We ran r2SCAN on ZrAu5Sb [P4/mmm] and found that its density of states within about 0.2 eV of the Fermi level is 0.533 states/eV per atom.
When Ti₂AlC [R3̄m] is calculated with AM05, the density of states within about 0.2 eV of the Fermi level is 0.373 states/eV per atom and the mean Fermi velocity is 3.927 10⁵ m/s.
When TaNbCSe2 [P3m1] is calculated with r²SCAN+D3(BJ), the density of states within about 0.2 eV of the Fermi level is 0.194 states/eV per atom.
We ran r²SCAN+rVV10 on Heusler FeCo2Sn [Fm-3m] and found that its density of states within about 0.2 eV of the Fermi level is 0.144 states/eV per atom, its spin polarisation near the Fermi level is 96.72 % and its largest spin moment on one atom is 3.202 μB.
When HfNbTi₂C₄ [P2/m] is calculated with optB86b-vdW, the density of states within about 0.2 eV of the Fermi level is 0.255 states/eV per atom.
When TaV₂MoP₄ [Pmm2] is calculated with r²SCAN+D3(BJ)-ATM, the density of states within about 0.2 eV of the Fermi level is 0.422 states/eV per atom.
When Co2FeSi (Fm-3m) is measured, the ordered moment is 2.6 μB (L2_1 full Heusler, for Fe, 300 K, XMCD at L2). When Co2FeSi [Fm-3m] is calculated with v2-sregTM, the density of states within about 0.2 eV of the Fermi level is 0.633 states/eV per atom, the mean Fermi velocity is 3.365 10⁵ m/s, the spin polarisation near the Fermi level is -48.87 % and the largest spin moment on one atom is 2.910 μB.
When indium(I) sulfide [R3̄m] is calculated with r²SCAN+SOC, the density of states within about 0.2 eV of the Fermi level is 0.304 states/eV per atom.